Relaxed structures from a DFT study of Er on Pb's site in PbZrO3 (Pbam)

They can include metastable forms and reference structures, such as a clean host or a free molecule. Learned potentials proposed many of the starting structures, and made any amorphous part.

A periodic cell (ErO48Pb15Zr16, charge -1), relaxed in r2SCAN:
80
Lattice="-5.9157 0 8.2202 5.9157 0 8.2202 0 11.8259 0" pbc="T T T"
O -0.152 8.965 1.921
O 0.259 2.694 1.967
Zr 1.478 4.365 2.097
Zr -1.384 7.305 2.073
O 0.015 5.823 2.264
O -0.035 11.788 2.596
Pb -1.211 10.291 4.009
O -1.27 1.844 4.142
O 1.688 3.728 4.133
Pb 1.719 7.452 4.121
O -1.684 7.63 4.117
O 1.629 9.945 4.107
Er 1.01 1.481 4.186
Pb -1.795 4.443 4.213
O -0.024 11.769 5.618
O -3.01 5.898 5.82
O 2.852 5.945 5.799
O 2.68 0.272 5.86
O -0.104 5.731 5.959
O -3.006 0.003 6.082
O 0.069 8.769 6.138
Zr -4.408 10.339 6.146
Zr -1.547 1.39 6.184
Zr 4.355 1.386 6.169
Zr 1.429 4.392 6.16
Zr -1.396 7.385 6.205
Zr 1.491 10.364 6.184
O 0.329 2.626 6.284
O -2.716 3.081 6.354
O 3.273 3.166 6.38
O -3.107 8.708 6.45
O 2.908 8.839 6.509
O -1.186 1.208 8.235
Pb -4.716 1.531 8.182
Pb -1.718 4.307 8.224
Pb 4.163 4.331 8.238
O 1.737 4.632 8.21
O -1.728 6.947 8.234
O 4.142 6.987 8.238
Pb -4.19 7.496 8.217
Pb 1.798 7.51 8.204
O 1.323 10.658 8.227
O 4.713 1.179 8.256
Pb 1.188 1.494 8.318
O -4.163 4.628 8.254
Pb 4.805 10.219 8.271
O -4.649 10.696 8.305
Pb -1.543 10.344 8.584
O -2.674 3.126 10.015
O -3.13 8.7 9.957
O 2.79 8.694 10.041
O 0.18 2.776 10.145
O 3.113 3.026 10.083
O -0.221 9.011 10.213
Zr -1.64 1.354 10.329
Zr 4.387 1.447 10.311
Zr 1.412 4.419 10.291
Zr -1.466 7.294 10.283
Zr 1.562 10.35 10.275
O -0.012 5.881 10.444
Zr -4.228 10.538 10.376
O 3.032 11.75 10.5
O 0.082 0.03 10.602
O 2.937 5.878 10.626
O -2.98 5.872 10.721
O -3.466 0.618 10.955
Pb -1.251 10.24 12.099
Pb 1.13 1.547 12.27
Pb 1.834 7.358 12.318
O -1.246 1.788 12.362
O 1.585 4.056 12.352
Pb -1.748 4.337 12.41
O -1.672 7.758 12.353
O 1.45 9.995 12.358
O -0.099 11.705 14.189
O -0.105 5.799 14.253
Zr 1.409 4.433 14.413
Zr -1.437 7.369 14.385
O 0.216 2.76 14.607
O -0.057 8.839 14.786

A periodic cell (ErO48Pb15Zr16, atomic moments summing to 0.6 μB), relaxed in r2SCAN:
80
Lattice="-5.9157 0 8.2202 5.9157 0 8.2202 0 11.8259 0" pbc="T T T"
O -0.129 8.96 1.855
O 0.312 2.647 2.001
Zr 1.465 4.378 2.106
Zr -1.392 7.329 2.078
O -0.021 5.806 2.27
O -0.042 11.789 2.573
Er 1.029 1.458 4.107
O -1.266 1.852 4.125
O 1.694 3.722 4.13
Pb -1.799 4.394 4.148
Pb 1.764 7.425 4.107
O -1.669 7.652 4.123
O 1.432 9.936 4.112
Pb -1.148 10.286 4.09
O -0.007 11.805 5.616
O -3.028 5.926 5.839
O 2.874 5.926 5.789
O 2.726 0.228 5.859
O -0.078 5.75 5.982
O -2.984 0 6.071
Zr -1.527 1.423 6.171
Zr 4.355 1.426 6.172
Zr 1.442 4.383 6.15
Zr -1.385 7.351 6.195
Zr -4.376 10.34 6.18
Zr 1.503 10.362 6.176
O 0.328 2.631 6.273
O -0.017 8.838 6.256
O -2.705 3.096 6.351
O 3.256 3.15 6.409
O -3.087 8.75 6.48
O 2.886 8.84 6.492
O -1.17 1.183 8.231
Pb -4.702 1.533 8.212
Pb -1.719 4.353 8.229
Pb 4.17 4.355 8.243
O 1.742 4.623 8.214
O -1.759 6.97 8.245
O 4.141 6.991 8.245
Pb -4.164 7.472 8.225
Pb 1.773 7.502 8.238
Pb 4.76 10.208 8.244
O 1.21 10.714 8.226
O 4.732 1.197 8.252
Pb 1.225 1.494 8.257
O -4.161 4.619 8.263
O -4.693 10.715 8.284
Pb -1.401 10.345 8.44
O -2.662 3.135 10.042
O -3.118 8.73 10.035
O 2.812 8.752 10.02
O 3.179 3.091 10.12
O -0.161 8.936 10.062
O 0.222 2.727 10.157
Zr -1.606 1.399 10.318
Zr 4.369 1.429 10.299
Zr 1.413 4.42 10.279
Zr -1.434 7.338 10.304
Zr 1.525 10.342 10.283
Zr -4.292 10.456 10.34
O -0.058 5.827 10.445
O 2.925 0.001 10.467
O 2.897 5.925 10.62
O -0.085 11.744 10.643
O -3.004 5.883 10.725
O -3.354 0.445 10.933
Pb 1.133 1.578 12.296
O 1.606 4.054 12.349
Pb 1.822 7.32 12.344
O -1.26 1.817 12.361
Pb -1.742 4.38 12.359
O -1.626 7.735 12.363
O 1.314 9.984 12.362
Pb -1.145 10.322 12.358
O -0.134 11.671 14.135
O -0.083 5.8 14.268
Zr 1.425 4.425 14.417
Zr -1.43 7.342 14.398
O 0.249 2.727 14.582
O -0.085 8.864 14.749

A periodic cell (ErO96Pb31Zr32, charge -1), relaxed in r2SCAN:
160
Lattice="0 11.8259 -8.2202 0 -11.8259 -8.2202 -11.8314 0 -8.2202" pbc="T T T"
Zr -10.3 -1.418 -22.571
O -9.061 0.22 -22.376
O -10.149 3.787 -20.552
O -10.294 -1.888 -20.549
Er -10.895 1.593 -20.523
Pb -7.24 -1.556 -20.251
O -9.435 0.649 -19.158
O -5.809 0.094 -18.822
O -11.802 -5.895 -18.646
Zr -10.224 -1.282 -18.592
Zr -7.591 1.386 -18.571
Zr -10.402 -7.392 -18.49
O -6.145 -2.766 -18.452
O -11.564 2.707 -18.456
Zr -10.367 4.418 -18.519
O -5.78 2.869 -18.252
O -9.082 -3.11 -18.211
O -8.622 3.141 -18.198
Pb -7.47 -1.429 -16.825
Pb -4.787 1.529 -16.586
Pb -10.134 -4.327 -16.497
O -4.641 -1.224 -16.461
O -10.535 -1.04 -16.495
O -7.179 1.166 -16.478
Pb -7.61 4.33 -16.451
O -10.121 4.672 -16.46
Pb -10.562 -10.311 -16.426
Pb -7.623 -7.477 -16.439
O -10.087 -7.14 -16.418
O -7.671 -4.806 -16.429
O -1.135 1.156 -16.415
Pb -10.586 1.586 -16.435
O -7.693 7.051 -16.447
Pb -10.055 7.488 -16.397
O -5.725 2.826 -14.687
O -8.986 8.85 -14.713
O -8.597 -8.682 -14.631
O -9.084 -3.114 -14.621
O -3.092 -3.072 -14.637
O -11.604 2.792 -14.565
O -8.647 3.116 -14.584
O -2.725 3.131 -14.599
O -11.52 -9.151 -14.453
Zr -7.45 -10.382 -14.375
Zr -10.378 -7.406 -14.371
Zr -4.508 -7.363 -14.392
Zr -7.344 -4.411 -14.4
O -5.964 -2.954 -14.357
Zr -4.426 -1.474 -14.448
Zr -10.287 -1.448 -14.39
Zr -7.431 1.45 -14.401
Zr -1.557 1.469 -14.396
Zr -4.504 4.446 -14.391
Zr -10.408 4.474 -14.392
Zr -7.337 7.391 -14.376
O -5.992 -5.971 -14.202
O -8.901 0.046 -14.207
O -2.918 -0.027 -14.158
O -5.942 5.899 -14.22
O -8.922 5.967 -14.062
O -2.978 -5.875 -14.027
O -5.885 0.017 -13.99
O -2.98 5.961 -14.024
O -8.91 -5.944 -13.924
O -0.001 0.02 -13.812
Pb -7.644 -7.382 -12.368
Pb -10.036 -4.422 -12.368
Pb -4.134 -4.38 -12.387
Pb -7.043 -1.521 -12.368
Pb -10.662 1.488 -12.389
Pb -7.728 4.387 -12.379
Pb -1.8 4.456 -12.366
Pb -4.775 -10.38 -12.323
O -7.165 -9.997 -12.342
O -4.286 -7.73 -12.341
Pb -1.821 -7.327 -12.345
O -7.623 -4.069 -12.317
O -1.623 -4.095 -12.332
O -10.472 -1.812 -12.338
O -4.498 -1.813 -12.315
Pb -1.321 -1.366 -12.337
Pb -4.734 1.419 -12.341
O -7.225 1.867 -12.345
O -1.339 1.875 -12.328
O -10.177 4.09 -12.332
O -4.301 4.095 -12.34
Pb -4.101 7.39 -12.305
O -7.619 7.771 -12.327
O -4.372 10.047 -12.346
Pb -10.054 7.417 -12.243
O -0.099 -0.019 -10.786
O -8.909 -5.927 -10.701
O -11.822 0 -10.657
O -5.899 0.014 -10.679
O -2.958 5.942 -10.684
O -2.925 -5.923 -10.626
O -8.869 5.915 -10.624
O -5.94 -5.908 -10.453
O -2.97 0.023 -10.468
O -0.011 5.852 -10.478
O -8.861 0.004 -10.428
O -5.884 5.941 -10.434
Zr -1.511 -10.339 -10.281
Zr -4.509 -7.365 -10.295
Zr -7.363 -4.454 -10.281
Zr -1.394 -4.411 -10.284
Zr -4.376 -1.463 -10.275
Zr -10.289 -1.442 -10.285
Zr -7.434 1.464 -10.292
Zr -1.564 1.49 -10.262
Zr -4.487 4.437 -10.286
Zr -7.35 7.328 -10.251
Zr -1.39 7.36 -10.3
Zr -4.342 10.368 -10.283
O -6.105 -2.827 -10.067
O -11.65 2.825 -10.064
O -8.676 3.091 -10.062
O -2.804 -8.762 -10.032
O -9.069 -3.079 -9.98
O -3.087 -3.055 -9.99
O -0.098 -2.818 -10.018
O -5.732 2.841 -10.008
O -2.755 3.136 -10.043
O -3.128 8.711 -10.035
O -0.174 9.004 -10.013
Pb -1.772 -7.395 -8.277
Pb -1.224 10.298 -8.264
O -4.132 -7.056 -8.227
O -1.724 -4.804 -8.226
Pb -4.154 -4.343 -8.188
Pb -7.107 -1.571 -8.211
Pb -1.169 -1.541 -8.25
O -10.654 -1.053 -8.205
O -4.732 -1.129 -8.244
O -7.126 1.141 -8.226
O -1.133 1.219 -8.245
Pb -4.726 1.484 -8.162
Pb -1.753 4.433 -8.193
O -4.116 4.821 -8.227
O -1.759 7.043 -8.231
Pb -4.134 7.474 -8.223
O -3.067 -3.047 -6.49
O -5.997 -2.91 -6.496
O -0.128 -2.844 -6.505
O -5.732 2.852 -6.451
O -2.757 3.12 -6.412
O -0.135 9.018 -6.414
Zr -1.404 -4.445 -6.173
Zr -1.54 1.478 -6.171
Zr -1.403 7.414 -6.157
Zr -4.395 -1.466 -6.14
O -2.937 0.007 -6.101
O -0.025 -5.984 -5.958
O -0.053 5.876 -6.021
O -5.874 0.046 -5.882
O -0.012 -0.024 -5.819
O -1.604 -4.043 -4.125
Pb -1.201 -1.414 -4.094
O -1.339 1.806 -4.12
O -2.869 -0.042 -2.184

A periodic cell (ErO96Pb31Zr32, atomic moments summing to 0.6 μB), relaxed in r2SCAN:
160
Lattice="0 11.8259 -8.2202 0 -11.8259 -8.2202 -11.8314 0 -8.2202" pbc="T T T"
Zr -10.308 -1.422 -22.552
O -9.032 0.188 -22.333
O -11.815 0.04 -22.02
O -10.453 -1.909 -20.536
Er -10.853 1.544 -20.482
O -10.138 3.765 -20.536
O -9.306 0.478 -19.149
O -5.942 0.019 -18.85
Zr -10.257 -1.346 -18.553
Zr -10.412 -7.38 -18.472
Zr -7.551 1.416 -18.541
Zr -10.375 4.41 -18.503
O -11.528 2.675 -18.43
O -6.125 -2.799 -18.319
O -5.731 2.819 -18.272
O -9.059 -3.055 -18.229
O -8.603 3.152 -18.212
Pb -7.351 -1.442 -16.67
Pb -10.096 -4.342 -16.483
O -10.61 -1.053 -16.473
O -7.149 1.181 -16.453
Pb -4.758 1.53 -16.507
Pb -10.576 -10.306 -16.417
Pb -7.629 -7.446 -16.448
O -10.091 -7.132 -16.405
O -7.692 -4.782 -16.419
O -4.724 -1.17 -16.443
O -1.144 1.167 -16.401
Pb -10.599 1.563 -16.397
Pb -7.627 4.335 -16.422
O -10.105 4.674 -16.449
O -7.704 7.046 -16.437
Pb -10.072 7.484 -16.394
O -8.602 -8.679 -14.636
O -9.07 -3.09 -14.638
O -3.11 -3.075 -14.646
O -11.618 2.795 -14.554
O -5.718 2.816 -14.646
O -8.661 3.109 -14.574
O -2.726 3.118 -14.584
O -9.029 8.813 -14.65
Zr -7.453 -10.362 -14.366
O -11.524 -9.144 -14.448
Zr -10.373 -7.419 -14.354
Zr -4.505 -7.371 -14.378
Zr -7.343 -4.423 -14.377
O -6 -2.927 -14.398
Zr -10.298 -1.456 -14.375
Zr -4.408 -1.476 -14.417
Zr -7.442 1.459 -14.374
Zr -1.545 1.463 -14.367
Zr -4.492 4.438 -14.369
Zr -10.413 4.463 -14.375
Zr -7.34 7.357 -14.377
O -5.986 -5.971 -14.217
O -8.887 0.019 -14.239
O -2.918 -0.03 -14.176
O -5.915 5.905 -14.228
O -2.981 -5.881 -14.013
O -5.89 0.015 -13.987
O -8.91 5.943 -14.039
O -2.967 5.934 -14.01
O -8.917 -5.932 -13.913
Pb -4.128 -4.405 -12.359
Pb -7.044 -1.521 -12.368
Pb -4.779 -10.336 -12.28
O -7.178 -9.945 -12.332
O -4.29 -7.735 -12.326
Pb -7.646 -7.389 -12.333
Pb -1.814 -7.346 -12.313
Pb -10.045 -4.451 -12.34
O -7.611 -4.064 -12.306
O -1.63 -4.097 -12.323
O -10.496 -1.808 -12.322
O -4.533 -1.81 -12.306
Pb -1.247 -1.42 -12.321
Pb -4.749 1.432 -12.328
Pb -10.688 1.513 -12.317
O -7.224 1.85 -12.321
O -1.309 1.875 -12.304
O -10.188 4.088 -12.315
O -4.304 4.086 -12.321
Pb -7.737 4.397 -12.317
Pb -1.786 4.441 -12.335
Pb -10.045 7.409 -12.28
Pb -4.101 7.373 -12.331
O -7.57 7.731 -12.323
O -4.59 10.011 -12.329
Pb -7.026 10.274 -12.341
O -0.068 -0.006 -10.765
O -8.926 -5.919 -10.692
O -2.97 5.939 -10.655
O -2.958 -5.903 -10.628
O -5.908 0.004 -10.642
O -8.892 5.93 -10.6
O -0.022 5.835 -10.477
O -5.95 -5.926 -10.42
O -0.009 -5.917 -10.411
O -8.891 0.017 -10.405
O -2.966 0.015 -10.419
O -5.911 5.921 -10.411
Zr -1.535 -10.351 -10.256
Zr -4.505 -7.368 -10.273
Zr -7.36 -4.452 -10.271
Zr -1.408 -4.42 -10.273
Zr -10.296 -1.455 -10.258
Zr -4.377 -1.466 -10.268
Zr -7.445 1.456 -10.268
Zr -4.492 4.449 -10.275
Zr -7.338 7.366 -10.26
Zr -1.398 7.351 -10.284
Zr -4.379 10.357 -10.255
Zr -1.561 1.479 -10.249
O -11.631 2.8 -10.065
O -8.666 3.104 -10.057
O -2.771 -8.725 -10.025
O -9.063 -3.074 -9.969
O -3.112 -3.073 -9.991
O -6.103 -2.836 -10.039
O -0.133 -2.809 -10.006
O -5.727 2.831 -9.993
O -2.75 3.127 -10.031
O -3.126 8.743 -10.03
O -0.167 8.982 -9.99
Pb -1.761 -7.412 -8.237
O -4.128 -7.064 -8.212
O -1.754 -4.793 -8.208
Pb -4.147 -4.377 -8.2
Pb -7.118 -1.561 -8.214
Pb -1.175 -1.545 -8.227
O -4.744 -1.157 -8.21
O -10.66 -1.065 -8.184
O -7.118 1.129 -8.207
O -1.144 1.207 -8.22
Pb -4.718 1.524 -8.199
Pb -1.759 4.418 -8.183
O -4.12 4.8 -8.212
O -1.769 7.037 -8.223
Pb -4.155 7.456 -8.219
Pb -1.228 10.277 -8.243
O -0.146 -2.85 -6.467
O -3.115 -3.083 -6.409
O -6.09 -2.844 -6.388
O -5.704 2.814 -6.429
O -2.757 3.119 -6.398
O -0.179 9.037 -6.416
Zr -1.394 -4.466 -6.151
Zr -4.364 -1.462 -6.163
Zr -1.416 7.402 -6.155
Zr -1.543 1.481 -6.145
O -2.968 0.019 -6.036
O -0.028 5.902 -6.012
O -0.018 -5.987 -5.939
O -5.952 -0.026 -5.806
O -0.027 -0.025 -5.797
O -1.606 -4.07 -4.109
Pb -1.16 -1.436 -4.093
O -1.341 1.817 -4.095
O -0.034 -0.028 -2.414
O -2.969 0.016 -2.182

A periodic cell (ErO48Pb15Zr16, charge +1), relaxed in r2SCAN with forces of up to 0.13 eV/Å left:
80
Lattice="-5.9157 0 8.2202 5.9157 0 8.2202 0 11.8259 0" pbc="T T T"
O -0.173 9.005 1.789
O 0.321 2.668 2.022
Zr 1.451 4.42 2.078
Zr -1.412 7.36 2.057
O -0.026 5.845 2.242
O 0 0.035 2.591
Er 0.927 1.585 4.109
O -1.294 1.875 4.107
O 1.695 3.783 4.108
Pb -1.813 4.439 4.105
Pb 1.786 7.404 4.11
O -1.641 7.715 4.107
O 1.324 9.931 4.108
Pb -1.194 10.371 4.106
O -0.003 0.033 5.625
O 2.907 5.922 5.746
O 2.783 0.2 5.846
O -3 5.943 5.823
O -2.977 0.013 6.018
O -0.023 5.848 5.971
Zr 1.451 4.42 6.137
Zr 1.528 10.405 6.123
Zr -1.558 1.46 6.173
Zr 4.373 1.478 6.154
O 0.319 2.669 6.192
Zr -1.411 7.36 6.158
Zr -4.394 10.364 6.16
O -2.724 3.123 6.355
O 3.232 3.157 6.406
O -3.121 8.762 6.432
O 2.817 8.816 6.426
O -0.175 9.007 6.426
O -1.157 1.208 8.205
O 4.754 1.206 8.23
Pb -4.682 1.514 8.226
Pb 1.238 1.514 8.204
Pb -1.744 4.398 8.215
Pb 4.173 4.399 8.217
O -4.162 4.678 8.241
O 1.753 4.677 8.194
O -1.78 7.025 8.221
O 4.136 7.027 8.214
Pb -4.158 7.492 8.208
Pb 1.757 7.494 8.228
Pb -1.202 10.232 8.229
Pb 4.715 10.228 8.204
O -4.729 10.752 8.243
O 1.186 10.755 8.189
O -2.681 3.159 10.032
O -3.098 8.816 10.01
O 2.8 8.768 9.999
O -0.127 8.931 9.951
O 0.25 2.756 10.11
O 3.197 3.127 10.08
Zr -1.542 1.476 10.278
Zr 4.361 1.46 10.262
Zr 1.42 4.448 10.261
Zr -1.429 7.372 10.285
Zr -4.387 10.405 10.312
Zr 1.523 10.365 10.274
O 2.937 0.017 10.416
O -0.058 5.853 10.413
O -3.131 0.198 10.584
O 2.912 5.948 10.611
O -0.095 11.746 10.611
O -3.012 5.925 10.688
Pb 1.142 1.574 12.322
O -1.302 1.847 12.327
O 1.625 4.082 12.327
Pb -1.744 4.419 12.323
Pb 1.806 7.376 12.332
O -1.617 7.76 12.327
O 1.304 9.989 12.326
Pb -1.179 10.41 12.328
O -0.096 11.746 14.045
O -0.052 5.859 14.24
Zr 1.419 4.446 14.392
Zr -1.428 7.371 14.37
O 0.243 2.76 14.548
O -0.128 8.932 14.7

A periodic cell (ErO96Pb31Zr32, charge +1), relaxed in r2SCAN:
160
Lattice="0 11.8259 -8.2202 0 -11.8259 -8.2202 -11.8314 0 -8.2202" pbc="T T T"
Zr -10.313 -1.428 -22.556
O -9.11 0.256 -22.201
O -10.502 -1.928 -20.55
O -10.116 3.741 -20.55
Er -10.823 1.496 -20.549
O -9.111 0.257 -18.901
O -6.004 -0.06 -18.85
Zr -10.415 -7.379 -18.486
Zr -10.314 -1.428 -18.545
Zr -7.478 1.464 -18.512
Zr -10.369 4.395 -18.519
O -11.497 2.652 -18.435
O -5.689 2.781 -18.277
O -9.017 -3.001 -18.23
O -6.064 -2.865 -18.218
O -8.587 3.16 -18.233
Pb -7.633 -7.442 -16.474
Pb -10.071 -4.347 -16.484
O -10.634 -1.065 -16.474
O -7.137 1.144 -16.455
Pb -4.717 1.515 -16.469
O -10.095 4.685 -16.465
Pb -10.578 -10.307 -16.446
O -10.095 -7.14 -16.415
O -7.705 -4.782 -16.431
Pb -7.107 -1.576 -16.427
O -4.729 -1.142 -16.434
Pb -10.578 1.519 -16.435
Pb -7.632 4.384 -16.408
O -7.705 7.044 -16.449
Pb -10.072 7.477 -16.396
O -9.056 -3.081 -14.659
O -9.014 8.826 -14.651
O -8.586 -8.666 -14.648
O -3.133 -3.092 -14.643
O -6.1 -2.841 -14.634
O -11.614 2.781 -14.56
O -5.713 2.808 -14.645
O -8.654 3.119 -14.582
O -2.728 3.116 -14.585
Zr -7.478 -10.361 -14.369
O -11.496 -9.174 -14.447
Zr -10.369 -7.43 -14.361
Zr -4.49 -7.381 -14.387
Zr -7.351 -4.455 -14.375
Zr -10.292 -1.459 -14.39
Zr -4.373 -1.471 -14.382
Zr -7.447 1.461 -14.39
Zr -1.538 1.464 -14.383
Zr -10.415 4.447 -14.394
Zr -4.492 4.443 -14.377
Zr -7.332 7.37 -14.378
O -5.923 5.899 -14.253
O -5.939 -5.938 -14.236
O -8.887 0.017 -14.23
O -2.935 -0.017 -14.196
O -8.912 5.951 -14.061
O -2.96 -5.913 -14.008
O -5.919 -0.011 -14.017
O -2.974 5.938 -14.012
O -8.918 -5.919 -13.938
O -0.007 0.017 -13.828
Pb -4.773 -10.307 -12.331
O -7.194 -9.947 -12.33
O -4.287 -7.767 -12.33
Pb -7.65 -7.397 -12.331
Pb -1.789 -7.371 -12.33
Pb -4.108 -4.455 -12.33
Pb -10.06 -4.441 -12.33
O -7.555 -4.056 -12.33
O -1.621 -4.104 -12.33
O -4.597 -1.851 -12.33
O -10.509 -1.816 -12.33
Pb -7.075 -1.475 -12.329
Pb -1.232 -1.444 -12.331
Pb -10.692 1.51 -12.331
Pb -4.776 1.476 -12.331
O -7.223 1.846 -12.33
O -1.253 1.888 -12.33
O -10.182 4.096 -12.33
O -4.316 4.08 -12.33
Pb -7.739 4.396 -12.33
Pb -1.78 4.428 -12.331
Pb -10.048 7.37 -12.33
Pb -4.101 7.369 -12.329
O -7.544 7.728 -12.33
O -4.612 9.995 -12.33
Pb -7.071 10.358 -12.33
O -0.008 0.017 -10.832
O -8.917 -5.92 -10.723
O -2.959 -5.914 -10.652
O -5.919 -0.01 -10.644
O -2.973 5.937 -10.647
O -8.912 5.951 -10.599
O -2.936 -0.018 -10.464
O -0.012 5.83 -10.505
O -5.939 -5.936 -10.423
O -0.019 -5.925 -10.427
O -8.887 0.016 -10.43
O -5.922 5.901 -10.408
Zr -1.536 -10.357 -10.273
Zr -4.49 -7.381 -10.273
Zr -7.352 -4.455 -10.284
Zr -1.419 -4.436 -10.275
Zr -10.293 -1.46 -10.27
Zr -4.374 -1.471 -10.278
Zr -7.447 1.461 -10.271
Zr -1.539 1.464 -10.277
Zr -4.493 4.442 -10.284
Zr -1.395 7.346 -10.286
Zr -7.332 7.37 -10.282
Zr -4.379 10.353 -10.276
O -11.616 2.783 -10.1
O -8.657 3.117 -10.076
O -2.731 3.114 -10.075
O -2.752 -8.721 -10.034
O -9.06 -3.084 -10.003
O -3.137 -3.095 -10.019
O -6.103 -2.84 -10.027
O -0.176 -2.799 -10.01
O -5.716 2.81 -10.016
O -3.103 8.76 -10.024
O -0.149 8.966 -9.974
Pb -4.161 7.45 -8.251
Pb -1.213 10.268 -8.258
O -1.136 -10.638 -8.195
Pb -1.75 -7.426 -8.24
O -4.115 -7.069 -8.218
O -1.756 -4.803 -8.214
Pb -4.161 -4.376 -8.188
Pb -7.107 -1.576 -8.232
Pb -1.212 -1.557 -8.181
O -10.635 -1.065 -8.187
O -4.729 -1.142 -8.227
O -7.137 1.144 -8.206
O -1.135 1.189 -8.245
Pb -4.717 1.515 -8.193
Pb -1.75 4.399 -8.202
O -4.116 4.756 -8.222
O -1.756 7.022 -8.226
O -0.146 -2.862 -6.466
O -3.1 -3.064 -6.417
O -6.061 -2.867 -6.443
O -5.687 2.78 -6.383
O -2.749 3.107 -6.406
O -0.173 9.025 -6.431
Zr -1.395 -4.48 -6.154
Zr -4.378 -1.473 -6.164
Zr -1.535 1.469 -6.167
Zr -1.418 7.39 -6.165
O -2.998 0.033 -6.054
O -0.019 5.899 -6.013
O -0.014 -5.998 -5.935
O -6.004 -0.061 -5.811
O -0.044 -0.046 -5.807
O -1.601 -4.081 -4.11
Pb -1.153 -1.449 -4.11
O -1.359 1.796 -4.11
O -0.043 -0.045 -2.414
O -2.998 0.032 -2.165

A periodic cell (ErO96Pb31Zr32, charge +1), relaxed in r2SCAN:
160
Lattice="0 11.8259 -8.2202 0 -11.8259 -8.2202 -11.8314 0 -8.2202" pbc="T T T"
Zr -10.327 -1.429 -22.564
O -9.153 0.289 -22.185
O -10.5 -1.927 -20.559
Er -10.811 1.481 -20.582
O -10.128 3.74 -20.557
O -9.123 0.263 -18.917
O -6.024 -0.067 -18.843
Zr -10.325 -1.422 -18.55
Zr -10.422 -7.374 -18.489
Zr -7.488 1.472 -18.523
Zr -10.369 4.391 -18.532
O -11.511 2.665 -18.424
O -5.695 2.78 -18.295
O -9.023 -2.992 -18.237
O -6.07 -2.866 -18.224
O -8.601 3.16 -18.232
Pb -10.586 -10.306 -16.457
Pb -7.633 -7.446 -16.481
Pb -10.071 -4.336 -16.487
O -10.639 -1.063 -16.481
O -7.146 1.159 -16.463
Pb -4.724 1.516 -16.478
O -10.099 4.69 -16.472
O -7.707 7.045 -16.46
O -10.109 -7.156 -16.421
O -7.711 -4.786 -16.437
Pb -7.109 -1.578 -16.442
O -4.737 -1.134 -16.44
Pb -10.587 1.525 -16.442
Pb -7.641 4.39 -16.413
Pb -10.075 7.477 -16.396
O -9.052 -3.073 -14.674
O -3.119 -3.07 -14.67
O -6.093 -2.853 -14.652
O -8.999 8.857 -14.671
O -8.581 -8.65 -14.643
O -11.614 2.775 -14.568
O -5.702 2.795 -14.635
O -8.648 3.135 -14.577
O -2.708 3.14 -14.572
Zr -7.496 -10.364 -14.369
O -11.487 -9.184 -14.449
Zr -10.376 -7.431 -14.367
Zr -4.496 -7.374 -14.397
Zr -7.357 -4.452 -14.382
Zr -10.3 -1.459 -14.395
Zr -4.379 -1.469 -14.389
Zr -7.456 1.457 -14.401
Zr -1.54 1.466 -14.389
Zr -4.498 4.446 -14.386
Zr -10.427 4.456 -14.405
Zr -7.343 7.373 -14.382
O -5.945 5.886 -14.266
O -5.974 -5.964 -14.241
O -8.907 0.031 -14.236
O -2.961 0.011 -14.207
O -8.943 5.975 -14.087
O -2.988 -5.897 -14.011
O -5.934 -0.012 -14.018
O -2.999 5.959 -14.024
O -8.937 -5.912 -13.943
O -0.034 0.006 -13.842
Pb -4.776 -10.284 -12.356
Pb -7.652 -7.388 -12.354
Pb -4.778 1.482 -12.365
Pb -1.774 4.418 -12.359
O -7.197 -9.947 -12.337
O -4.295 -7.771 -12.339
Pb -1.792 -7.36 -12.346
Pb -10.066 -4.451 -12.326
Pb -4.122 -4.452 -12.308
O -7.557 -4.055 -12.34
O -1.633 -4.1 -12.337
O -10.517 -1.817 -12.336
O -4.596 -1.848 -12.337
Pb -7.075 -1.473 -12.321
Pb -1.251 -1.435 -12.314
Pb -10.703 1.533 -12.335
O -7.224 1.856 -12.338
O -1.255 1.897 -12.341
O -10.186 4.099 -12.341
O -4.326 4.09 -12.338
Pb -7.746 4.371 -12.341
Pb -10.058 7.365 -12.32
Pb -4.104 7.356 -12.317
O -7.556 7.728 -12.336
O -4.617 10.005 -12.336
Pb -7.08 10.361 -12.314
O -0.012 0.02 -10.851
O -8.919 -5.919 -10.735
O -2.966 -5.913 -10.665
O -5.918 0 -10.653
O -2.984 5.946 -10.645
O -8.927 5.96 -10.597
O -2.917 -0.03 -10.473
O -0.008 5.835 -10.513
O -5.94 -5.934 -10.439
O -0.025 -5.922 -10.443
O -8.886 0.013 -10.442
O -5.922 5.902 -10.411
Zr -1.545 -10.354 -10.282
Zr -4.497 -7.38 -10.282
Zr -7.357 -4.457 -10.292
Zr -1.426 -4.433 -10.279
Zr -10.296 -1.455 -10.276
Zr -4.376 -1.461 -10.283
Zr -7.449 1.464 -10.273
Zr -1.532 1.471 -10.29
Zr -4.493 4.435 -10.289
Zr -1.394 7.34 -10.293
Zr -7.336 7.363 -10.287
Zr -4.383 10.36 -10.284
O -11.621 2.784 -10.129
O -8.659 3.124 -10.098
O -2.737 3.109 -10.086
O -2.757 -8.717 -10.046
O -9.066 -3.085 -10.012
O -3.152 -3.101 -10.031
O -6.114 -2.833 -10.039
O -0.189 -2.789 -10.026
O -5.731 2.819 -10.013
O -3.107 8.765 -10.022
O -0.151 8.963 -9.976
Pb -1.759 -7.418 -8.251
O -1.145 1.182 -8.257
Pb -4.161 7.45 -8.263
Pb -1.215 10.261 -8.271
O -1.144 -10.615 -8.202
O -4.122 -7.08 -8.228
O -1.76 -4.806 -8.222
Pb -4.173 -4.369 -8.183
Pb -7.113 -1.581 -8.23
Pb -1.221 -1.549 -8.173
O -4.733 -1.138 -8.236
O -10.634 -1.049 -8.195
O -7.156 1.158 -8.205
Pb -4.722 1.517 -8.195
Pb -1.753 4.404 -8.212
O -4.122 4.749 -8.226
O -1.761 7.014 -8.233
O -6.046 -2.886 -6.47
O -0.138 -2.875 -6.473
O -0.155 9.007 -6.453
O -3.09 -3.044 -6.439
O -5.681 2.764 -6.373
O -2.745 3.121 -6.41
Zr -1.4 -4.478 -6.16
Zr -4.392 -1.472 -6.168
Zr -1.547 1.467 -6.181
Zr -1.429 7.395 -6.169
O -3.03 0.055 -6.072
O -0.054 5.879 -6.017
O -0.037 -6.016 -5.941
O -6.038 -0.076 -5.827
O -0.067 -0.061 -5.829
O -1.61 -4.076 -4.115
Pb -1.154 -1.441 -4.109
O -1.359 1.792 -4.122
O -0.053 -0.049 -2.41
O -3.006 0.037 -2.169
